DFT results

Lu2Si2O7 (Fd-3m), +0.5% uniaxial strain along [110] by r2SCAN (remark: doubtful) → hole effective mass (harmonic mean over directions) 1.343 m_e
MgZn₂S₃ (P3m1, trigonal), +1% equibiaxial strain in (0001) by LDA → strain perpendicular to the (0001) plane -0.698 %
CuInSe2 (P-4m2), +3% uniaxial strain along [001], other dimensions held by optB88-vdW → theoretical band-gap energy 0.0 eV; vs lab value: unstrained CuInSe2 (I-42d): band gap = 1.06 eV (0 K)
PbSr₃F₈ (C2/m, monoclinic) by PET-MAD-S 1.6 (machine-learned potential) → modulus of rigidity (Hill average) 33.09 GPa, Young's modulus E in the Hill approximation 86.45 GPa, VRH Poisson's ratio 0.306, longitudinal sound speed in the polycrystalline material 4.765 km s⁻¹, polycrystalline transverse sound velocity 2.518 km s⁻¹, elastic-constant Debye temperature TD 329.2 K
CuScSe₂ (I4₁/amd, tetragonal) by WC → near-Fermi-level density of states (DOS, window half-width ≈ 0.2 eV) 0.242 states/eV per atom
HgSnSe3 (P3m1), +3.6% uniaxial strain along [11-20], other dimensions held by r2SCAN+D3(BJ) → theoretical band-gap energy 0.0 eV
CuGaI₄ (P2/m, monoclinic) by PET-OMAD-S+D3(BJ) (machine-learned potential) → ΔEf -0.6 eV per atom
CaPbF₄ (R-3m, rhombohedral) by r2SCAN → volume 15 A^3/atom
MnFePtNi (Pmm2, orthorhombic), -1% equibiaxial strain in (001) by MACE-MPA-0 (machine-learned potential) → energy relative to the unstrained structure 2.960 meV per atom, average in-plane stress (tensile positive) -3.605 GPa
Mg₂HgZnTe₄ (Cm, monoclinic) by PBEsol → hole effective mass (harmonic mean over directions) 0.280 m_e, modulus of rigidity (Hill average) 13.65 GPa, Young's modulus E in the Hill approximation 36.79 GPa
MgZnO₂ (R-3m, rhombohedral) by PBEsol+D3 → theoretical lowest direct band-gap energy E_dir 2.425 eV; vs lab value: MgZnO2 (alloy, P63mc): band gap = 4.5 eV (film)
PtNi₂GeSi₂ (Pmm2, orthorhombic), P = 4 GPa by PBEsol → volume 13 A^3/atom
W3AlC2 (P63/mmc), +2.25% biaxial strain in the (0001) plane, other dimensions held by LDA → near-Fermi-level density of states (DOS, window half-width ≈ 0.4 eV) 0.615 states/eV per atom, average in-plane stress (tensile positive) 12.74 GPa
In2SeS, sheet by PBE → mean 2D Young's modulus 50.21 N/m
Co₄HfZrSi₄ (C2/m, monoclinic), under uniaxial strain of -3% in the [100] direction by PBEsol → maximum first-shell bond length around cobalt 2.223 angstrom, average transverse strain 0.952 %
Zr₅C₂N₃ (R-3m, rhombohedral) by PET-MAD-S 1.6 (machine-learned potential) → ΔEf -1.7 eV per atom